Computed values

HSE run on Sb₄Te₃(11-20) surface (R-3m), 8.6 Å film finished: VBM depth below vacuum = 4.65 eV
r²SCAN run on ordered PbSe₀.₅Te₀.₅(001) surface (I4₁/amd), 9.4 Å film finished: conduction band minimum below the vacuum level = 3.93 eV
GGA-PBEsol run on Cu4Al (P-3m1), (10-11) surface, 9.0 Å film finished: electronic density of states near the Fermi level (within about 0.2 eV) = 0.378 states/eV per atom
MS-B86bl run on Li₂CaAg₂P₂ (R-3m) finished: calculated band gap = 0.00 eV
LDA run on Y₂Rh₂Zn(010) surface (Immm), 8.7 Å film finished: calculated band gap = 0.00 eV
HISS+SOC run on Al₅Ga₃Sb₄As₄ (Cm) finished: atomic volume = 26.2 Å³ per atom
SOGGA run on FeCoNi₁₀ (C2/m) finished: calculated band gap = 0.00 eV
r2SCAN+D3(BJ) run on MoIr4Rh2Ga (P4/mmm) finished: atomic volume = 14.0 Å³ per atom
EV93 run on Zr₃GaN (Cmcm) finished: electronic density of states near the Fermi level (within about 0.4 eV) = 0.588 states/eV per atom
optB88-vdW run on Cd₃Zn₂Se₂Te₃(100) surface (Imm2), 6.5 Å film finished: conduction band minimum below the vacuum level = 4.02 eV
GGA-PBEsol run on SrHOI(010) surface (Pnma), 10.5 Å film finished: conduction band minimum below the vacuum level = 1.75 eV
LDA run on LiCuZnHfS₄ (P222) finished: incompressibility = 71 GPa
LDA run on zinc blende BeSe (F-43m) finished: calculated largest gap near E_F = 2.502 eV, calculated ε(lowest unoccupied) − ε(highest occupied) = 2.502 eV; vs experiment: band gap = 4.2 eV
HSE run on palmierite-type Ba₃Nb₂O₈ (R-3m) finished: atomic volume = 17.5 Å³ per atom; vs experiment: volume = 17.29 Å³/atom (diffraction)
HISS run on In4NP3 (P3m1), (11-20) surface, 10.0 Å film finished: calculated E_g (direct) = 1.559 eV
r2SCAN+D3(BJ) run on NbMoS₂Se₂ (Cm), 2D form, 1 layer finished: formation energy per atom = -0.91 eV per atom